DFT results

Calculations on Na2SrCaSb2 (P-4m2) (4 + 4 superlattice) with HSE06 yield a volume of 35 Å³/atom.

Calculations on a two-dimensional (2D) nanosheet of ZrSeHI with HSEsol yield a computed band gap of 2.5 eV.

As measured, MoP2 (Cmc21) has a = 3.13, b = 11.12 Å (single crystal, single-crystal X-ray diffraction, on the paper's own axes). With r2SCAN, we obtain for molybdenum diphosphide (Cmc21) a density of 5.922 g/cm³, a mean distance to the nearest neighbour of 2.267 Å, a lattice constant a of 3.163 Å, a lattice constant b of 11.20 Å, a lattice constant c of 5.001 Å and a mean distance from P to its 4 nearest neighbours of 2.410 Å.

With PBEsol, we obtain for ZnSnTe2 (R-3m) (2 + 2 superlattice) a density of states within about 0.4 eV of the Fermi level of 0.248 states/eV per atom.

Calculations on In2GaAlSb2As2 (Cm) (2 + 2 superlattice) with PET-OMAD-S (machine-learned potential) yield a shear modulus (Hill average) of 25.03 GPa, a Young's modulus (Hill average) of 64.49 GPa, a highest zone-centre vibration of the computed cell of 330.1 cm⁻¹, a Poisson's ratio (Hill average) of 0.288, a Vickers hardness (empirical estimate) of 3.780 GPa and a longitudinal speed of sound in a polycrystal of 3.997 km/s.

With SevenNet-0 (machine-learned potential), we obtain for Co4NiPt (Pmn21) (2 + 2 superlattice) a bulk modulus of 200 GPa.

Calculations on CsPbP (R3m) with PBEsol yield a mean electron mass of 0.43 m_e.

Calculations on Fe3CuBi4Te4 (Pm) with r2SCAN (remark: not the ground state) yield a volume of 31 Å³/atom.

Calculations on RbTlF2 (Amm2) (1 + 1 superlattice) with rev-vdW-DF2 yield a mean electron mass of 0.45 m_e.

Calculations on ZrI2Cl (Ama2) with optPBE-vdW (remark: doubtful: it includes the strain energy of another functional's geometry) yield an energy of formation of -1.5 eV/atom.

Calculations on W2Ag2CuAl3 (P4mm) with OFR2 (remark: doubtful: it includes the strain energy of another functional's geometry) yield an energy of formation of 0.3 eV/atom.

With HSE06, we obtain for AgAu (Pmma) (1 + 1 superlattice) (remark: doubtful: the k-mesh, or the interpolation on it, may be too coarse) a density of states within about 0.4 eV of the Fermi level of 0.212 states/eV per atom.

With HSE06, we obtain for Cd2Hg2SeTe3 (P3m1) (4 + 4 superlattice) a computed band gap of 0.2 eV.

With PBEsol, we obtain for Ag2ZnCdInGa (Pm) (2 + 2 superlattice) (remark: doubtful: the cells may differ in a second way, such as a distortion that only some of them made, so their differences needn't come from the stated change) a volume of 18 Å³/atom.

Calculations on Pb3SnSe2Te2 (Cm) with MACE-MPA-0 (machine-learned potential) yield an energy of formation of -0.5 eV/atom.

Calculations on a sheet of Ni3GeTe2 (two layers, parallel, Te over Te) with r²SCAN+D3(BJ) yield a work function of 4.3 eV.

Calculations on Mn4Fe2AlGa (Pmmm) (1 + 1 superlattice) with PBEsol yield a mean distance from Al to its 12 nearest neighbours of 2.561 Å.

With r2SCAN, we obtain for Ti6AgAu (Pm-3) (1 + 1 superlattice) a volume of 17 Å³/atom.

With PBEsol, we obtain for NiAs-type BaO (P63/mmc) a volume of 20 Å³/atom.

Calculations on Ba2LiCuAs2 (C2/m) (1 + 1 superlattice) with LDA yield a mean electron mass of 0.22 m_e.

When CaGeO3 (Pnma) is measured, the volume is 10.32 Å³/atom (diffraction). With SCAN, we obtain for cubic calcium metagermanate perovskite a volume of 10 Å³/atom.

With r2SCAN, we obtain for CaCuSb (F-43m) an energy of formation of -0.7 eV/atom.

With MACE-MPA-0 (machine-learned potential), we obtain for TlCuO2 (P63/mmc) an energy of formation of -0.7 eV/atom.

With TASK, we obtain for Al2NbVO8 (F-43m) (1 + 1 superlattice) a hole mass (harmonic mean over directions) of 1.630 m_e.